Computed values

At the HSE06@PBE level, MoSeS (space group P-3m1, #164) (-1.5% strain applied along the [11-20] axis) shows a calculated minimum direct energy gap of 1.259 eV.
According to PET-OMat-S (machine-learned potential), Mo2WTaP4 (space group Pmm2, #25) (under biaxial strain of -0.8% in the (001) plane) has a strain energy of 2.668 meV/atom and an average in-plane stress (σxx + σyy)/2 (tensile > 0) of -3.634 GPa.
According to PBEsol, SnTl2GeCl6 (space group Pm, #6) has a calculated Eg of 2.62 eV.
According to PW91, FeBr2 (space group P-3m1, #164) (at the lattice parameters of FeCl2) has a magnetic moment per atom of 1.33 μ_B/atom.
At the r2SCAN level, C40 VSi2 (space group P6422, #181) (uniaxially strained by -2.4% along [11-20], zero transverse strain) shows a density of states within about 0.2 eV of the Fermi energy of 0.546 states/eV per atom and a σ (uniaxial, tension positive) of -10.59 GPa.
At the LDA level, Y5LaO9 (space group Cm, #8) (under biaxial strain of +1.6% in the (001) plane) (remark: doubtful) shows a directional harmonic mean hole mass ⟨1/mh*⟩⁻¹ of 4.996 m0.
At the LDA level, SnVTi2Se8 (space group P-3m1, #164) (under biaxial strain of -1.2% in the (0001) plane) shows a density of states within about 0.4 eV of the Fermi energy of 0.448 states/eV per atom, a spin polarisation near the Fermi level of 20.45 % and a highest spin magnetic moment among all atomic sites of 0.948 μ_B.
At the PBEsol level, an atomically thin sheet of WSSe (biaxially strained in plane by -1%) shows a directional harmonic mean hole mass ⟨1/mh*⟩⁻¹ of 0.478 m0, a strain energy of 3.445 meV/atom and a mean in-plane 2D stress (positive = tensile) of -1.757 N/m.
At the PBEsol level, PdCoSi2 (space group P4mm, #99) shows a Fermi velocity averaged over the Fermi surface of 3.570 10⁵ m/s.
According to PBEsol, AlGaNAs (space group Pmc21, #26) (at the lattice parameters of GaAlNP) has a density of states within about 0.2 eV of the Fermi energy of 0.062 states/eV per atom.
At the PBE level, Hg2STe (space group P-4m2, #115) (under biaxial strain of -0.5% in the (001) plane) shows a calculated Eg of 0.00 eV.
At the rSCAN level, AlGa3As4 (space group P3m1, #156) shows a calculated minimum direct energy gap of 1.050 eV. Measurements on Ga0.75Al0.25As (alloy, F-43m) find a band gap of 1.81 eV (film, 300 K, direct, reflectivity).
According to r2SCAN, SiO2 (space group P6422, #181) (+0.5% strain applied along the [11-20] axis) has a c-axis lattice parameter of 5.530 angstrom, a calculated density of 2.429 g cm⁻³, an average nearest-neighbor distance of 1.609 angstrom, a shortest Si nearest-neighbour distance of 1.609 angstrom, a longest Si bond length in the first coordination shell of 1.610 angstrom and a mean lateral strain ε_lat of -0.162 %. When unstrained SiO2 (β-quartz, P6222) is measured, a = 5.01, c = 5.446 Å and the density is 2.53 g/cm³.
At the PBEsol level, LaPt3B (space group P6/mmm) (+0.8% biaxial strain in the (0001) plane) shows a density of states within about 0.2 eV of the Fermi energy of 0.508 states/eV per atom, a strain energy of 1.846 meV/atom and an average in-plane stress (σxx + σyy)/2 (tensile > 0) of 2.105 GPa.
According to MACE-MPA-0 (machine-learned potential), CrWP4 (space group Cm, #8) (remark: without LO-TO splitting) has a top zone-centre optical mode of 391 cm^-1.
According to r2SCAN+D3(BJ), SnZnO2 (space group P4mm, #99) has a calculated density of 5.347 g cm⁻³, an average nearest-neighbor distance of 2.049 angstrom, a unit cell dimension a of 3.831 angstrom, a c-axis lattice parameter of 4.572 angstrom and a Zn-site bond length averaged over the 4 nearest neighbours of 1.998 angstrom.
At the PET-OMat-S (machine-learned potential) level, cristobalite-type BAsO4 (under biaxial strain of +1.5% in the (001) plane) shows an atomic volume of 12.2 Å³/atom. Experimentally, unstrained BAsO4 (I-4) has a volume of 11.26 Å³/atom (diffraction).
At the PBE level, Au2Ni4Si7 (space group C2/m, #12) shows an atomic volume of 14.1 Å³/atom.
At the PBEsol level, Be4TeO7 (space group F-43m, #216) (under an applied pressure of 12 GPa) shows a static k value of 6.8.
According to PW91, cubic perovskite TiPbO3 (remark: doubtful: it includes the strain energy of another functional's geometry) has a ΔEf of -2.30 eV atom⁻¹. Measurements on TiPbO3 (distorted CaTiO3 type, P4mm) find a formation enthalpy of -286.5 kcal/mol, or -2.485 eV/atom (298 K).
At the PBEsol level, tetragonal CdCu2GeSe4 (under biaxial strain of -3.6% in the (001) plane) shows a strain energy of 13.88 meV/atom.
At the rev-vdW-DF2 level, Ba2ZrTiO6 (space group Amm2) (-1.5% biaxial strain in the (001) plane) shows a calculated Eg of 2.83 eV. In the lab, unstrained Ba2ZrTiO6 (alloy, Pm-3m) shows a band gap of 3.3 eV (diffuse reflectance).
According to PBE0, Ti2CdMgO6 (space group R3, #146) (+2.4% strain applied along the [1-100] axis) has a calculated minimum direct energy gap of 5.587 eV.
At the LDA level, PbSi2 (space group C2/m, #12) (at the lattice parameters of SnSi2) shows a DOS at the Fermi level of 0.074 states/eV per atom.
According to PBE, Al2GaYN4 (space group P3m1, #156) (-2% strain applied along the [0001] axis) has a strain energy of 4.070 meV/atom and a σ (uniaxial, tension positive) of -4.942 GPa.
According to LDA, NiCo2Fe (space group P4/mmm, #123) (remark: doubtful) has a density of states within about 0.2 eV of the Fermi energy of 1.087 states/eV per atom and a spin polarisation near the Fermi level of -26.76 %.
According to PBEsol, ZrHfN2 (space group P-6m2, #187) (-0.75% strain applied along the [1-100] axis) has a calculated Eg of 0.00 eV.
At the r2SCAN level, Sn2Ge2SeTe3 (space group Cm) (-0.8% uniaxial strain along [001]) (remark: doubtful) shows an electron effective mass m* of 0.29 m0.
According to PBEsol0, γ-GaSe (space group R3m, #160) (under biaxial strain of +0.75% in the (0001) plane) has a calculated minimum direct energy gap of 1.831 eV. In the lab, unstrained GaSe (R3m) shows a band gap of 2.1 eV (Photoluminescence).
According to PBE, AuIn2Sb3 (space group P-3m1, #164) has a ΔEf of -0.02 eV atom⁻¹.
At the rSCAN level, SiGe (space group P-6m2, #187) (uniaxially strained by +2% along [11-20], zero transverse strain) shows a calculated minimum direct energy gap of 0.560 eV.
At the PBE level, CoPd2Au2Cu (space group Pm) (+2% biaxial strain in the (001) plane) shows a spin polarisation near the Fermi level of -59.39 %, a highest spin magnetic moment among all atomic sites of 1.989 μ_B, a strain energy of 8.465 meV/atom and an average in-plane stress (σxx + σyy)/2 (tensile > 0) of 4.259 GPa.